DFT results

- GeSi2C2Sn (Cm), ε_[010] = +1.5%, uniaxial: PET-OMAD-S (machine-learned potential) V/N 15.1 Å^3/atom
- NaAg2PS4 (I-42m): SevenNet-l3i5 (machine-learned potential) second-order elastic constant C44 14.79 GPa
- Zr2FeCo3 (R-3m): PBE total magnetic moment per atom 0.50 Bohr magnetons per atom
- ZrTa2W2Cr (C2/m): r2SCAN V/N 17.2 Å^3/atom
- y-Y2Si2O7, ε_[100] = -1%, uniaxial: PBEsol electron effective mass m* 0.48 mₑ
- ordered In0.25Ga0.75S (P3m1): r2SCAN+rVV10 V/N 22.7 Å^3/atom
- MgPb (P4/mmm), +2.4% biaxial strain in the (001) plane: SevenNet-0 (machine-learned potential) (remark: doubtful: it relaxed to a cell whose proportions differ from the given one's by over 8%) V/N 26.7 Å^3/atom
- beta-Ge3N4 (P63/m): PET-OMat-S+D3(BJ) (machine-learned potential) V/N 12.5 Å^3/atom
- Ta2O5 (Cmmm), +1.5% biaxial strain in the (001) plane: revPBE lowest q = 0 optical phonon frequency ν_opt (minus sign if imaginary) -75.56 cm⁻¹, direction-averaged optical dielectric constant 5.370, static refractive index n(0) averaged over directions 2.317; vs measured: unstrained Ta2O5 (phase not stated): electronic permittivity 4.84 (refractive index squared), refractive index 2.24 (single crystal, at 514.5 nm)
- TiCd (P4/nmm): PBE length of lattice vector a 2.906 Å, c-axis lattice parameter 9.084 Å, theoretical density 6.941 g/cm³, mean nearest-neighbour distance 2.871 Å; vs measured: a = 2.904, c = 8.954 Å (B11)
- FeRu (P4/mmm): r2SCAN+rVV10 (remark: doubtful) V/N 11.8 Å^3/atom
- CaMg2Sb2 (P-3m1): PBE Debye temperature from elastic constants 279.9 K
- MgZn6O7 (C2/m): PBEsol electron effective mass m* 0.20 mₑ
- ZrPtS2Se2 (Pm): PBE+D3(BJ) electron effective mass m* 0.51 mₑ
- Sr2AlNbO6 (P4/mmm): PBE formation energy -3.14 eV/atom
- TaNb2P3 (P-3m1): LAK DOS within ~0.2 eV of EF 0.646 states/eV per atom
- Na2CuCl3 (P-3m1), under an applied pressure of 3 GPa: PBEsol computed lowest direct band-gap energy E_dir 1.933 eV
- BaZrSb6 (C2/m), +2.4% isotropic strain within the (001) plane: PBE V/N 33.0 Å^3/atom
- TiSnS3Se (P3m1), -3% isotropic strain within the (0001) plane: PBE+D3(BJ) V/N 20.2 Å^3/atom
- Sr2CaFeO4 (Pmmm): r2SCAN computed band gap 0.00 eV
- ordered PbS0.25Se0.75 (I4/mmm), ε_[001] = +1.5%, uniaxial: PBEsol V/N 28.1 Å^3/atom
- wurtzite InP (P63mc): GW (G0W0@PBE) computed band gap 1.06 eV; vs measured: InP (P63mc): band gap 1.42 eV (nanostructure, 300 K, photoluminescence)
- ordered In0.25Al0.75Sb (Amm2): PBE distance from Sb to its farthest first-shell neighbor 2.830 Å
- Sr2NCl (R-3m): HSE06@PBE computed lowest direct band-gap energy E_dir 3.092 eV
- ZrPtP2Br2 (Pm): LDA (remark: doubtful: it includes the strain energy of another functional's geometry) formation energy -0.61 eV/atom
- KBiNb2O6 (P4/mmm), at 2.5 GPa: PBE DOS within ~0.2 eV of EF 0.423 states/eV per atom
- FeCo3Ni (Cm), -1.5% isotropic strain within the (001) plane: PBEsol total magnetic moment per atom 1.58 Bohr magnetons per atom
- TiNF (F-43m): PBEsol static εr 126.1
- YBiTa2O4S4, ultrathin sheet: WC (remark: doubtful) ionization potential 4.99 eV
- PbMgSe2 (R3m): LDA V/N 27.7 Å^3/atom
- ThOSe (P4/nmm): LDA computed lowest direct band-gap energy E_dir 0.530 eV; vs measured: band gap 1.65 eV (single crystal, single-crystal optical absorption)
- Ba2TiSnO6 (Fm-3m), under an applied pressure of 6 GPa: PBEsol lowest q = 0 optical phonon frequency ν_opt (minus sign if imaginary) 131.3 cm⁻¹